First-principles data

rVV10 run on 2H-MoTe₂ in P6₃/mmc, #194, -0.5% axial strain in the [11̄00] direction finished: theoretical direct band gap = 0.947 eV; vs experiment: MoTe2 (P63/mmc): smallest direct gap = 1.06 eV (roughly, as the A exciton's energy, at an unstated temperature, by spectroscopic ellipsometry, on exfoliated multilayer flakes)
PET-OMAD-S (machine-learned potential) run on CdHg₂Se₃ in P3m1, #156 finished: formation energy per atom = -0.32 eV/atom
optB86b-vdW+U run on GdOSn in P4/nmm, #129 finished: net magnetization = 2.34 μ_B/atom
r2SCAN+SOC run on SbSrTi in I4/mmm, #139, +1% biaxial strain parallel to (110) finished: cell volume per atom = 28.1 Å³ per atom
DFT (r2SCAN) run on RaSe₃Sr₂ in P3̄m1, #164, +2% biaxial strain parallel to (112̄0) finished: a = 4.616 Å, unit-cell edge length c = 11.47 Å, crystal density = 5.094 g cm⁻³, average nearest-neighbor distance ⟨dNN⟩ = 3.213 Å, minimum first-shell distance around Se = 3.180 Å, maximum distance from Se to its first-shell neighbors = 3.411 Å
DFT (r2SCAN) run on AlAs₆BGaIn₃ in Cm, #8 finished: formation energy per atom = -0.26 eV/atom
PET-OMat-S (machine-learned potential) run on CuInSn₂ in P4/mmm, #123 finished: cell volume per atom = 23.4 Å³ per atom
DFT-LDA run on AgBS₂ in C2/c, #15, -3% biaxial strain parallel to (001) finished: lowest optical phonon frequency at Γ (imaginary shown as negative) = 23.81 cm-1
r2SCAN+D3(BJ) run on InSe in C2/m, #12, -1.5% biaxial strain parallel to (100) (remark: doubtful: it relaxed to a cell whose proportions differ from the given one's by over 8%) finished: strain-induced change in total energy = 2.144 meV atom⁻¹, mean in-plane stress (negative in compression) = -0.875 GPa
DFT (r2SCAN) run on CoO₂Pd delafossite, under biaxial strain of +2.4% in the (0001) plane, other dimensions fixed (remark: without LO-TO splitting) finished: top zone-centre optical mode = 681 cm-1; vs experiment: unstrained CoO2Pd (delafossite, R-3m): highest zone-centre phonon = 730 cm⁻¹ (single crystal)
rVV10 run on Ge₃S₅Se in Cm, #8 finished: cell volume per atom = 21.0 Å³ per atom
MACE-MPA-0 (machine-learned potential) run on GaPSr in P4/nmm, #129, keeping the SrSnP lattice (remark: without LO-TO splitting) finished: top zone-centre optical mode = 338 cm-1
DFT-LDA run on FeSn in Cmmm, #65 finished: net magnetization = 1.06 μ_B/atom
PBEsol+D3(BJ) run on PbS₄Zn₃ in P4̄3m, #215 finished: formation energy per atom = -0.61 eV/atom
DFT-LDA run on ordered MgSn₀.₅Ge₀.₅P₂ in I4̄, #82 finished: formation energy per atom = -0.30 eV/atom
DFT (PBEsol) run on CaYAgIn in F-43m finished: electronic density of states near the Fermi level (within about 0.2 eV) = 0.551 states/eV per atom, average electron speed at the Fermi level = 5.288 10⁵ m/s, isotropic shear modulus μ (Hill approximation) = 24.37 GPa, VRH-averaged elastic modulus E = 63.86 GPa, elastic stiffness c11 = 70.65 GPa, elastic stiffness c12 = 48.83 GPa
SevenNet-l3i5 (machine-learned potential) run on TaIrGe in F-43m (remark: without LO-TO splitting) finished: top zone-centre optical mode = 175 cm-1
DFT-LDA run on Heusler TiCo2Al in Fm-3m finished: theoretical electronic band gap = 0.00 eV
SCAN run on Co₂FeGe₄MnSc₂ in C222, #21 (remark: not the ground state) finished: net magnetization = 0.87 μ_B/atom
GFN1-xTB (tight binding) run on Ag₇Sn in Fm3̄m, #225, +1.5% biaxial strain parallel to (111) (remark: without LO-TO splitting) finished: top zone-centre optical mode = 189 cm-1
DFT (r2SCAN) run on Mg2SnHg3Se3Te3 in Cm (remark: without LO-TO splitting) finished: top zone-centre optical mode = 272 cm-1
DFT (r2SCAN) run on Cl₃GaI₂Na₄ in Cm, #8 finished: average distance from I to its 6 nearest neighbors = 3.170 Å, average distance from Cl to its 6 nearest neighbors = 2.939 Å
DFT (PBEsol) run on ordered YIn₀.₅Al₀.₅N₂ in P3m1, #156 finished: isotropic shear modulus μ (Hill approximation) = 38.35 GPa, VRH-averaged elastic modulus E = 104.7 GPa, elastic stiffness c11 = 188.8 GPa, elastic stiffness c12 = 106.4 GPa, elastic stiffness c13 = 105.9 GPa
HSEsol run on GaMnRh₂ in Fm3̄m, #225, +1.5% axial strain in the [001] direction finished: cell volume per atom = 13.5 Å³ per atom